{"compound": "CuAl", "space_group": "P63/mmc", "method": "PBEsol", "D(E) averaged from about 0.2 eV below to about 0.2 eV above E_F [states/eV per atom]": 0.434, "average Fermi velocity [10⁵ m/s]": 9.642}
{"compound": "MgO", "space_group": "Fm-3m", "method": "WC", "CBM effective mass [m0]": 0.34}
{"compound": "HgMg6Te7", "space_group": "R3m", "method": "PET-OMAD-S (machine-learned potential)", "softest optical mode frequency at q = 0 (negative if unstable) [cm^-1]": 12.62}
{"compound": "TaAsCl", "system": "sheet, uniaxial strain of +1.6% parallel to the shortest primitive vector", "method": "AM05", "remark": "doubtful: the cells may differ in a second way, such as a distortion that only some of them made, so their differences needn't come from the stated change", "D(E) averaged from about 0.2 eV below to about 0.2 eV above E_F [states/eV per atom]": 0.420}
{"compound": "TiMoAl4", "space_group": "F222", "method": "PET-OMat-S (machine-learned potential)", "V/N [Å³ per atom]": 15.9}
{"compound": "TiAlCN", "space_group": "P4/mmm", "method": "LAK", "D(E) averaged from about 0.2 eV below to about 0.2 eV above E_F [states/eV per atom]": 0.045}
{"compound": "MgCd2SnO4", "space_group": "Amm2", "system": "+2% uniaxial strain along [010]", "method": "r2SCAN+D3(BJ)", "hole conductivity effective mass (directional harmonic mean) [m0]": 0.749, "E(ε) − E(0) [meV per atom]": 1.057, "axial stress under uniaxial loading (tensile positive) [GPa]": 1.238}
{"compound": "alpha-Bi2SeO5", "space_group": "Aem2", "system": "(100) biaxial strain, ε = -1.5%", "method": "r2SCAN+D4", "calculated electronic band gap [eV]": 3.26}
{"compound": "InSc6YN8", "space_group": "C2/m", "method": "r2SCAN", "calculated electronic band gap [eV]": 0.77}
{"compound": "AlInSc3N5", "space_group": "C2/c", "method": "PBE", "volumetric mass density [g/cm³]": 5.119, "mean NN distance [Å]": 2.177, "a-axis length [Å]": 5.519, "unit-cell parameter b [Å]": 15.73, "lattice constant c [Å]": 5.497, "β angle of the conventional unit cell [°]": 109.5}
{"compound": "MoTiSTe3", "space_group": "P3m1", "system": "uniaxial [0001] strain of -2.25%, laterally clamped", "method": "rev-vdW-DF2", "E(ε) − E(0) [meV per atom]": 1.897, "axial stress under uniaxial loading (tensile positive) [GPa]": -1.086}
{"compound": "SnAsBr", "space_group": "P3m1", "method": "TPSS", "remark": "doubtful: it includes the strain energy of another functional's geometry", "heat of formation [eV per atom]": -0.23}
{"compound": "Sn8AuCo", "space_group": "C222", "method": "SevenNet-0 (machine-learned potential)", "K_0 [GPa]": 52}
{"compound": "ZrHf5N6", "space_group": "P-6m2", "system": "ε_biax = -3% in the (0001) plane, all other strains zero", "method": "rev-vdW-DF2", "D(E) averaged from about 0.4 eV below to about 0.4 eV above E_F [states/eV per atom]": 0.265}
{"compound": "Co8SiGe3", "space_group": "Imm2", "system": "under 8 GPa", "method": "PBEsol", "D(E) averaged from about 0.4 eV below to about 0.4 eV above E_F [states/eV per atom]": 1.100}
{"compound": "Hf2ZrTiO8", "space_group": "Cm", "system": "at 4 GPa", "method": "r2SCAN", "calculated electronic band gap [eV]": 3.38}
{"compound": "ZnBe2F6", "space_group": "C222", "method": "r2SCAN", "calculated electronic band gap [eV]": 6.65}
{"compound": "Zn3Cd3C2Te2", "space_group": "Cmm2", "method": "PBE", "heat of formation [eV per atom]": 0.44}
{"compound": "SrO2", "space_group": "I4/mmm", "method": "WC", "calculated lowest direct band-gap energy E_dir [eV]": 2.834}
{"compound": "wurtzite InAs", "method": "HSE06", "calculated electronic band gap [eV]": 0.21, "measured": "InAs (wurtzite, P63mc): band gap = 0.44 eV (nanostructure, 300 K, polarized photocurrent spectroscopy)"}
{"compound": "RuPbAs2", "space_group": "R3m", "method": "PBEsol", "heat of formation [eV per atom]": 0.27}
{"compound": "Sn3SiGe4", "space_group": "P-43m", "system": "(001) biaxial strain, ε = +1.6%", "method": "PBE", "V/N [Å³ per atom]": 28.2}
{"compound": "CsCl-type PdMn", "system": "(001) biaxial strain, ε = +1.5%", "method": "WC", "remark": "doubtful: the cells may differ in a second way, such as a distortion that only some of them made, so their differences needn't come from the stated change", "highest spin moment of any atom [Bohr magnetons]": 3.761, "measured": "unstrained PdMn (P4/mmm): ordered moment = 4.4 μB (for Mn, neutron diffraction)"}
{"compound": "CdNaBO3", "space_group": "C2/c", "method": "PBEsol+D3(BJ)", "CBM effective mass [m0]": 0.43}
{"compound": "CuAu-I ordered GaInAs2", "method": "PBEsol", "remark": "without LO-TO splitting", "highest-frequency Γ mode without LO–TO splitting [cm^-1]": 240}
{"compound": "CdHg2Se3", "space_group": "Cm", "method": "PBEsol+D3", "heat of formation [eV per atom]": -0.31}
{"compound": "WZ InP", "method": "PBE", "elastic stiffness constant C33 [GPa]": 120.3, "elastic stiffness constant C44 [GPa]": 25.94}
{"compound": "Cu6Pt", "space_group": "R-3m", "system": "(0001) biaxial strain, ε = -1%", "method": "EAM (force field)", "E(ε) − E(0) [meV per atom]": 2.017, "average in-plane stress (σ_xx + σ_yy)/2 (tensile > 0) [GPa]": -2.765}
{"compound": "ReMoS2Se2", "space_group": "P3m1", "method": "LDA", "D(E) averaged from about 0.2 eV below to about 0.2 eV above E_F [states/eV per atom]": 0.472}
{"compound": "alpha-Ga2O3", "space_group": "R-3c", "system": "(0001) biaxial strain, ε = -0.8%", "method": "PBEsol", "CBM effective mass [m0]": 0.23, "measured": "Ga2O3 (alpha (corundum, rhombohedral), R-3c): electron mass = 0.316 m_e (film, along c, infrared ellipsometry)"}
{"compound": "In4Te2SeS", "space_group": "P3m1", "system": "+1% uniaxial strain along [11-20], other dimensions held", "method": "HSE06", "remark": "doubtful: the step to a band edge, which was taken from another method's bands, may not hold here", "calculated electronic band gap [eV]": 0.43}
{"compound": "Ta", "space_group": "Im-3m", "method": "r2SCAN", "V/N [Å³ per atom]": 18.1, "measured": "volume = 18.06 Å³/atom (diffraction)"}